tetragonal Ca4CoCuAg2N2 in I4/mmm, no. 139
functional: LDA
density of states within about 0.2 eV of the Fermi level: 0.541 states/eV per atom
spin polarisation near the Fermi level: -16.51 %
largest spin moment on one atom: 0.868 μB

orthorhombic Sc2HfN in Immm, no. 71
functional: r²SCAN+D3(BJ)
density of states within about 0.2 eV of the Fermi level: 0.740 states/eV per atom
mean Fermi velocity: 2.846 10⁵ m/s

tetragonal TaNi2Si2 in I4/mmm, no. 139
functional: HSE12s
density of states within about 0.2 eV of the Fermi level: 0.240 states/eV per atom

orthorhombic NbMo2CN2 in Amm2, no. 38
functional: optB86b-vdW
density of states within about 0.2 eV of the Fermi level: 0.339 states/eV per atom

ZrNiZnAl in P-3m1, on the lattice of ZrNiAuAl
functional: r²SCAN+rVV10
density of states within about 0.2 eV of the Fermi level: 0.532 states/eV per atom

monoclinic VSn2Se4Te2 in C2/m, no. 12, on the lattice of VPt2Se4Te2
functional: r²SCAN+rVV10
density of states within about 0.2 eV of the Fermi level: 0.505 states/eV per atom
spin polarisation near the Fermi level: 34.61 %
largest spin moment on one atom: 1.855 μB

trigonal TiMo2Si2C5 in P3m1, no. 156
functional: r²SCAN-L
density of states within about 0.2 eV of the Fermi level: 0.373 states/eV per atom

rhombohedral SnGe5Pb2 in R3m, no. 160
functional: optB88-vdW
density of states within about 0.2 eV of the Fermi level: 0.328 states/eV per atom

PdGeTe4 in P2/m
functional: r²SCAN+rVV10
density of states within about 0.2 eV of the Fermi level: 0.497 states/eV per atom

orthorhombic Sc2ZnSb in Amm2, no. 38, on the lattice of Y2ZnSb
functional: HISS+SOC
density of states within about 0.2 eV of the Fermi level: 0.551 states/eV per atom
mean Fermi velocity: 4.102 10⁵ m/s

cubic Mg3Sr in Fm-3m, no. 225
functional: r²SCAN-L
density of states within about 0.2 eV of the Fermi level: 0.633 states/eV per atom
mean Fermi velocity: 5.346 10⁵ m/s

cubic TiCuZnAl in F-43m, no. 216
functional: HSE06
density of states within about 0.2 eV of the Fermi level: 0.356 states/eV per atom
mean Fermi velocity: 4.777 10⁵ m/s
shear modulus (Hill average): 49.41 GPa
Young's modulus (Hill average): 130.8 GPa
elastic constant C11: 154.3 GPa
elastic constant C12: 108.2 GPa

cubic TiPdCuIn in F-43m, no. 216
functional: HSE06
density of states within about 0.2 eV of the Fermi level: 0.338 states/eV per atom
mean Fermi velocity: 4.410 10⁵ m/s

Pt2Si in I4/mmm, -1.2% biaxial strain in the (100) plane
functional: PBEsol
density of states within about 0.2 eV of the Fermi level: 0.263 states/eV per atom
mean Fermi velocity: 9.827 10⁵ m/s
energy relative to the unstrained cell: 3.663 meV/atom
mean in-plane stress, positive in tension: -3.059 GPa

orthorhombic MnGa in Cmcm, no. 63
functional: PBEsol
density of states within about 0.2 eV of the Fermi level: 0.543 states/eV per atom
mean Fermi velocity: 3.598 10⁵ m/s
spin polarisation near the Fermi level: -7.38 %
largest spin moment on one atom: 2.530 μB

orthorhombic Sc2Ni2Ge in Immm, no. 71
functional: r²SCAN+rVV10
density of states within about 0.2 eV of the Fermi level: 0.683 states/eV per atom

tetragonal Tl2SbBi in I-42d, no. 122
functional: mBEEF
density of states within about 0.2 eV of the Fermi level: 0.165 states/eV per atom

orthorhombic Pt3Zn in Cmmm, no. 65
functional: HSEsol+SOC
density of states within about 0.2 eV of the Fermi level: 0.518 states/eV per atom
mean Fermi velocity: 5.877 10⁵ m/s

tetragonal Ti4Mn in I4/m, no. 87
functional: AM05
density of states within about 0.2 eV of the Fermi level: 1.228 states/eV per atom

orthorhombic Sc5Cr in Cmmm, no. 65
functional: r2SCAN
remark: not the ground state
density of states within about 0.2 eV of the Fermi level: 1.295 states/eV per atom
spin polarisation near the Fermi level: -6.34 %
largest spin moment on one atom: 3.627 μB

tetragonal MnCo2Pd in P4mm, no. 99, at 9 GPa
functional: AM05
density of states within about 0.2 eV of the Fermi level: 0.949 states/eV per atom
mean Fermi velocity: 2.632 10⁵ m/s
spin polarisation near the Fermi level: -13.00 %
largest spin moment on one atom: 3.263 μB

Mg2IrSi2 in P4/mbm
functional: mBEEF
density of states within about 0.2 eV of the Fermi level: 0.141 states/eV per atom

tetragonal Ge4AsP3 in I4mm, no. 107, at 3 GPa
functional: r2SCAN
density of states within about 0.2 eV of the Fermi level: 0.191 states/eV per atom

tetragonal LaTiPt2Zn in I-4m2, no. 119, +0.75% biaxial strain in the (100) plane
functional: OFR2
density of states within about 0.2 eV of the Fermi level: 1.057 states/eV per atom

cubic IrRh7 in Fm-3m, no. 225
functional: PBEsol
density of states within about 0.2 eV of the Fermi level: 1.282 states/eV per atom
shear modulus (Hill average): 183.3 GPa
Young's modulus (Hill average): 458.8 GPa
elastic constant C11: 489.1 GPa
elastic constant C12: 217.4 GPa
elastic constant C44: 224.0 GPa

hexagonal Sc2CSe in P6_3/mmc, no. 194, on the lattice of Y2CSe
functional: LDA
density of states within about 0.2 eV of the Fermi level: 0.094 states/eV per atom

Zr2Rh6B in Fm-3m
functional: r2SCAN
density of states within about 0.2 eV of the Fermi level: 0.638 states/eV per atom

Hf2Ti2CN in Cmmm
functional: optB88-vdW
density of states within about 0.2 eV of the Fermi level: 0.548 states/eV per atom

cubic HfPdAgIn in F-43m, no. 216
functional: LDA
density of states within about 0.2 eV of the Fermi level: 0.392 states/eV per atom
mean Fermi velocity: 5.521 10⁵ m/s

tetragonal ZrNbW2Ge2 in P4mm, no. 99
functional: LDA
density of states within about 0.2 eV of the Fermi level: 0.600 states/eV per atom

gamma′-Ni3Al in Pm-3m, no. 221, +1.6% biaxial strain in the (001) plane
functional: HSE06
density of states within about 0.2 eV of the Fermi level: 0.230 states/eV per atom
spin polarisation near the Fermi level: 18.88 %
largest spin moment on one atom: 0.552 μB
energy relative to the unstrained cell: 3.585 meV/atom
mean in-plane stress, positive in tension: 2.958 GPa
lab value: unstrained Ni3Al (cubic Cu3Au type (L1_2), Pm-3m): ordered moment 0.075 μB (for Ni, magnetisation)

tetragonal Ti5WZn2 in I4/mmm, no. 139
functional: PBEsol
density of states within about 0.2 eV of the Fermi level: 1.383 states/eV per atom
elastic constant C11: 224.0 GPa
elastic constant C12: 74.56 GPa
elastic constant C13: 115.9 GPa
elastic constant C33: 152.5 GPa
elastic constant C44: 65.42 GPa